DFT results

Within DFT-r2SCAN, CuP2 (P21/c) is found to have a r2SCAN phonon thermal conductivity in the a direction at 300 K from Boltzmann transport theory of 3.16 W/(m K), a component of the lattice thermal conductivity tensor along b at 300 K (DFT-r2SCAN, BTE) of 2.64 W/(m K), a lattice thermal conductivity along the c axis at 300 K (BTE, r2SCAN) of 3.02 W/(m K), a phonon MFP at 50% of cumulative κ_L at 300 K from the Boltzmann transport equation with r2SCAN of 54.8 nm, a r2SCAN-BTE orientationally averaged lattice thermal conductivity at 300 K in the isotopically pure limit of 2.84 W/(m K) and a four-phonon scattering rate of heat-carrying phonons normalized to their total rate at 300 K (Boltzmann equation, r2SCAN functional) of 22.7 %. In experiments on CuP2 (P21/c), the thermal conductivity is 4.66 W/(m K) (single crystal, in the basal plane, 300 K, less the electrons' part, steady-state comparative method) and the thermal conductivity is 3.57 W/(m K) (single crystal, along a, 300 K, less the electrons' part, steady-state comparative method).